First-principles data

Calculations on NbMoTe4 in P-6m2 with rev-vdW-DF2 yield a lattice constant a of 3.604 Å, a lattice constant c of 13.80 Å, a density of 7.481 g/cm³, a mean distance to the nearest neighbour of 2.768 Å, a shortest distance from Nb to its first shell of neighbours of 2.792 Å and a longest distance from Nb to its first shell of neighbours of 2.792 Å.
With r²SCAN, we obtain for cubic lanthanum sesquioxide in Ia-3 (biaxially strained by +1.6% in the (111) plane) a lattice constant a of 11.45 Å, a density of 5.777 g/cm³, a mean distance to the nearest neighbour of 2.422 Å, a shortest distance from La to its first shell of neighbours of 2.406 Å, a longest distance from La to its first shell of neighbours of 2.525 Å and a strain normal to the (111) plane of -1.484 %. In the lab, unstrained La2O3 (cubic, Ia-3) shows a = 11.286 Å (powder, 298 K, minority phase in V-Fe-Ti-Cr-La alloy, 2 at% La, XRD Rietveld refinement) and a density of 5.898 g/cm³.
Calculations on IrPtNi2Si4 in Pm (biaxially strained by +2.4% in the (100) plane) with GGA-PBEsol yield a lattice constant a of 5.140 Å, a lattice constant b of 3.531 Å, a lattice constant c of 6.022 Å, a density of 9.372 g/cm³, a mean distance to the nearest neighbour of 2.355 Å and a shortest distance from Ni to its first shell of neighbours of 2.299 Å.
Calculations on Co3Sn2 in R-3m (biaxially strained by +3% in the (0001) plane) with GGA-PBEsol yield a lattice constant a of 5.368 Å, a lattice constant c of 18.41 Å, a density of 8.986 g/cm³, a mean distance to the nearest neighbour of 2.544 Å, a shortest distance from Co to its first shell of neighbours of 2.505 Å and a longest distance from Co to its first shell of neighbours of 2.798 Å.
With r²SCAN, we obtain for AgInW2O8 in P2/c (-2.4% biaxial strain in the (001) plane) a lattice constant a of 10.02 Å, a lattice constant b of 5.704 Å, a lattice constant c of 5.161 Å, a density of 8.094 g/cm³, a mean distance to the nearest neighbour of 1.903 Å and a shortest distance from W to its first shell of neighbours of 1.743 Å. When AgInW2O8 (P2/c) is measured, a = 10.44, b = 5.87, c = 5.07 Å (crystal structure determination, on the paper's own axes).
Calculations on Co10Ni12AlC6 in Fm-3m with GGA-PBE yield a lattice constant a of 10.32 Å.
Calculations on BiAl3O6 in R3 with GGA-PBE yield a lattice constant a of 5.141 Å, a lattice constant c of 13.57 Å, a density of 6.189 g/cm³ and a mean distance to the nearest neighbour of 1.943 Å.
Calculations on trinickel silicide in Pm-3m with GGA-PBE yield a lattice constant a of 3.505 Å, a density of 7.871 g/cm³ and a mean distance to the nearest neighbour of 2.479 Å. In experiments on it, a = 3.505 Å (β1, L1_2, phase stable below 1040 C) and the density is 7.87 g/cm³ (cubic, calculated from X-ray lattice constants).
With GGA-PBE, we obtain for CoPt2Ni in Pmmm a lattice constant a of 2.703 Å, a lattice constant b of 3.673 Å, a lattice constant c of 5.411 Å, a density of 15.70 g/cm³ and a mean distance to the nearest neighbour of 2.651 Å.
Calculations on tellurium in C2/m (external pressure of 0.5 GPa) with GGA-PBEsol yield a lattice constant a of 7.483 Å, a lattice constant b of 4.316 Å, a lattice constant c of 5.699 Å, a density of 6.907 g/cm³, a mean distance to the nearest neighbour of 3.091 Å and a shortest distance from Te to its first shell of neighbours of 3.091 Å. Experiment gives Te (A8, P3121) at ambient pressure a density of 6.2 g/cm³ (293 K).
Calculations on Pd2TeSeS2 in Pc with r²SCAN yield a lattice constant a of 5.716 Å, a lattice constant b of 5.851 Å, a lattice constant c of 8.298 Å, a density of 5.789 g/cm³, a mean distance to the nearest neighbour of 2.337 Å and a β of the conventional cell of 92.04 °.
With GGA-PBEsol, we obtain for Mn3PtTe4 in C2/m (spin-restricted) a lattice constant a of 12.40 Å, a lattice constant b of 4.084 Å, a lattice constant c of 7.082 Å, a density of 9.856 g/cm³ and a mean distance to the nearest neighbour of 2.498 Å.
With GGA-PBEsol, we obtain for CrFeB8 in P2/m (ε_[100] = +1.5%, uniaxial) a lattice constant a of 4.643 Å, a lattice constant b of 2.912 Å, a lattice constant c of 5.339 Å, a density of 4.470 g/cm³, a mean distance to the nearest neighbour of 1.773 Å and a shortest distance from Cr to its first shell of neighbours of 2.024 Å.
Calculations on InGaAl2O6 in R3 (ε_[0001] = +1%, uniaxial) with r²SCAN yield a lattice constant a of 5.010 Å, a lattice constant c of 13.55 Å, a density of 5.659 g/cm³, a mean distance to the nearest neighbour of 1.918 Å, a shortest distance from O to its first shell of neighbours of 1.886 Å and a longest distance from O to its first shell of neighbours of 2.263 Å.
Calculations on Cs3Bi2 in C2/c with GGA-PBEsol yield a lattice constant a of 9.912 Å, a lattice constant b of 10.35 Å, a lattice constant c of 10.01 Å, a density of 5.467 g/cm³, a mean distance to the nearest neighbour of 3.500 Å and a β of the conventional cell of 104.8 °. Experiment gives it a = 10.078, b = 10.321, c = 10.145 Å (on the paper's own axes).
With GGA-PBE, we obtain for Fe2Co2N in P4/mmm (+0.8% biaxial strain in the (001) plane) a lattice constant a of 3.817 Å, a lattice constant c of 3.666 Å, a density of 7.574 g/cm³, a mean distance to the nearest neighbour of 2.026 Å, a shortest distance from N to its first shell of neighbours of 1.833 Å and a longest distance from N to its first shell of neighbours of 1.908 Å.